Computed values

[rigid-ion Morse (force field)] GeTi₃O₈ (No. 160), +3.6% biaxial strain in the (0001) plane: volume per atom = 23.5 A^3/atom
[GGA-PBE] zinc-blende ZnSe (F-43m): E − E_WZ = -4.66 meV/atom
[r2SCAN+D3(BJ)] gallium(II) sulfide (No. 166): relative energy E_rel (reference: P63/mmc structure) = 4.83 meV/atom
[LDA] TlInClBr (No. 99), +2% uniaxial strain along [001]: directionally averaged hole effective mass (harmonic mean) = 0.243 mₑ, elastic strain energy = 1.005 meV/atom, uniaxial tensile stress (negative in compression) = 0.603 GPa
[GGA-PBE] tin lead silicide (SnPbSi) (No. 6): volume per atom = 32.6 A^3/atom
[PET-OMat-S (machine-learned potential)] gallium aluminum phosphide (Ga₂AlP₃) (No. 44): G_H = 48.82 GPa, VRH-averaged elastic modulus E = 121.0 GPa
[GFN1-xTB (tight binding)] tetragonal platinum(II) sulfide, +1% biaxial strain in the (100) plane: volume per atom = 18.7 A^3/atom; vs measured: unstrained PtS (P42/mmc): volume 18.36 Å³/atom (diffraction)
[GGA-PBEsol] Os (P63/mmc): lowest q = 0 optical phonon frequency ν_opt (minus sign if imaginary) = 166.2 1/cm
[PBE0] ScGe₂SbS₅ (No. 156): computed VBM–CBM gap = 1.72 eV
[MACE-MPA-0 (machine-learned potential)] IrPtCuAl3 (P4mm): bulk elastic modulus = 185 GPa
[PBE+U] rubidium bismuth cobalt oxide (Rb₂Bi₂Co₂O₇) (No. 12): volume per atom = 20.7 A^3/atom
[GGA-PBE] CsCl-type MgAg: electronic density of states near the Fermi level (within about 0.2 eV) = 0.288 states/eV per atom, Fermi velocity averaged over the Fermi surface = 12.63 10⁵ m/s, G_H = 28.71 GPa, VRH-averaged elastic modulus E = 74.95 GPa, stiffness matrix element C11 = 81.16 GPa, stiffness matrix element C12 = 55.53 GPa; vs measured: C11 84 GPa (B2, single crystal, 298 K), C12 56 GPa (B2, single crystal, 298 K)
[PET-MAD-S 1.6 (machine-learned potential)] cotunnite (PbCl2) (Pnma), +2.25% biaxial strain in the (010) plane: volume per atom = 27.5 A^3/atom; vs measured: unstrained PbCl2 (Pnma): volume 25.91 Å³/atom (diffraction)
[PBE+D3] orthorhombic SiS2 (Ibam): computed lowest direct bandgap = 3.021 eV
[LDA] Mg₂Sc₂AlGaO₈ (No. 6), +1.6% uniaxial strain along [100]: volume per atom = 10.8 A^3/atom
[r²SCAN] Mg₃FeSi₂O₈ (No. 26), +1.5% uniaxial strain along [010]: electron effective mass = 2.78 mₑ
[HSE06] cobalt chloride, 2D slab, +1.2% biaxial strain in its plane: electron affinity χ = 4.05 eV
[GGA-PBEsol] sulvanite-type Cu3TaS4 (P-43m): volume per atom = 20.0 A^3/atom
[r²SCAN] PbHgSeTe (No. 160), at 1.5 GPa: volume change = -6.315 %
[GGA-PBEsol] ScBiTi2O6 (R3): density ρ = 6.362 g cm⁻³, average nearest-neighbor distance ⟨d_NN⟩ = 2.040 Å, lattice parameter a = 5.404 Å, c = 13.80 Å, mean bond length between the Ti site and its 6 nearest neighbours = 2.029 Å
[r²SCAN] intermetallic FeRu (No. 221), +2% biaxial strain in the (001) plane: computed VBM–CBM gap = 0.00 eV
[MACE-MPA-0 (machine-learned potential)] manganese nickel arsenide (MnNiAs₂) (No. 164) (remark: not the ground state; doubtful: it relaxed to a cell whose proportions differ from the given one's by over 8%): E_form = -0.26 eV/atom
[GGA-PBE] intermetallic Y₂PtZn (No. 123), +0.5% biaxial strain in the (001) plane (remark: without LO-TO splitting): highest Γ-point phonon frequency = 182 1/cm
[GGA-PBEsol] β-germanium nitride (No. 176), -1.2% biaxial strain in the (0001) plane (remark: doubtful): elastic strain energy = 5.119 meV/atom